SevenNet-l3i5 (machine-learned potential) gives CsZn2BO3Cl2 [R32] a C44 of 5.92 GPa, a Poisson's ratio (Voigt–Reuss–Hill average) of 0.295, an aggregate compressional wave velocity VP of 3.578 km/s, a transverse wave speed cT in a polycrystalline solid of 1.928 km/s and a Debye temperature from elastic constants of 221.4 K. PET-MAD-S 1.6 (machine-learned potential) predicts that Ti4Mo5 [I4/mmm] has a C44 of 32.77 GPa, a Γ-point frequency of the computational cell's topmost phonon branch of 261.8 1/cm, a Poisson's ratio (Voigt–Reuss–Hill average) of 0.376, an aggregate compressional wave velocity VP of 5.113 km/s, a transverse wave speed cT in a polycrystalline solid of 2.279 km/s and a Debye temperature from elastic constants of 303.0 K. PET-OMAD-S (machine-learned potential) predicts that TiNb4Mo5 [P4/mmm] has a C44 of 29.25 GPa, a Poisson's ratio (Voigt–Reuss–Hill average) of 0.391, an aggregate compressional wave velocity VP of 5.207 km/s, a transverse wave speed cT in a polycrystalline solid of 2.201 km/s and a Debye temperature from elastic constants of 293.4 K. MACE-MPA-0 (machine-learned potential) predicts that Re4FeSi3 [I4/mcm] has a C44 of 70.79 GPa, a Γ-point frequency of the computational cell's topmost phonon branch of 454.9 1/cm, a Poisson's ratio (Voigt–Reuss–Hill average) of 0.362, an aggregate compressional wave velocity VP of 5.744 km/s, a transverse wave speed cT in a polycrystalline solid of 2.673 km/s and a Debye temperature from elastic constants of 380.9 K. PET-OMat-S (machine-learned potential) predicts that Co5Ag3 [P3m1] has a C44 of 31.38 GPa and a Poisson's ratio (Voigt–Reuss–Hill average) of 0.349. HSE06 hybrid DFT predicts that CsMnBr3 [P63/mmc] (remark: not the ground state) has a C44 of 0.82 GPa, a highest spin magnetic moment among all atomic sites of 4.657 Bohr magnetons and a Poisson's ratio (Voigt–Reuss–Hill average) of 0.355. When CsMnBr3 (P63/mmc) is measured, the C44 is 2.9 GPa (single crystal, 298 K, ultrasonic phase comparison) and the ordered moment is 3.3 μB (for Mn, neutron diffraction). MACE-MPA-0 (machine-learned potential) gives Co7NiCu4 [P3m1] a C44 of 54.98 GPa and a Poisson's ratio (Voigt–Reuss–Hill average) of 0.316. MACE-MPA-0 (machine-learned potential) predicts that Y2NBi [P4/nmm] has a C44 of 22.05 GPa and a Poisson's ratio (Voigt–Reuss–Hill average) of 0.316. PET-OMat-S (machine-learned potential) predicts that Y4AgIn [P4/mmm] has a C44 of 40.83 GPa, a Poisson's ratio (Voigt–Reuss–Hill average) of 0.278, an aggregate compressional wave velocity VP of 3.805 km/s, a transverse wave speed cT in a polycrystalline solid of 2.109 km/s and a Debye temperature from elastic constants of 229.9 K. MACE-MPA-0 (machine-learned potential) gives TaMn4Al3 [P4/mmm] a C44 of 106.0 GPa, a Poisson's ratio (Voigt–Reuss–Hill average) of 0.274, an aggregate compressional wave velocity VP of 5.615 km/s, a transverse wave speed cT in a polycrystalline solid of 3.135 km/s and a Debye temperature from elastic constants of 437.1 K. r2SCAN meta-GGA gives CsK2I3 [I4/mmm] a C44 of 2.97 GPa, a Poisson's ratio (Voigt–Reuss–Hill average) of 0.289, an aggregate compressional wave velocity VP of 2.353 km/s, a transverse wave speed cT in a polycrystalline solid of 1.282 km/s and a Debye temperature from elastic constants of 115.4 K. PET-OMat-S (machine-learned potential) predicts that Nb4VRu [P4/mmm] has a C44 of 26.93 GPa, a Poisson's ratio (Voigt–Reuss–Hill average) of 0.402, an aggregate compressional wave velocity VP of 5.322 km/s, a transverse wave speed cT in a polycrystalline solid of 2.157 km/s and a Debye temperature from elastic constants of 284.0 K.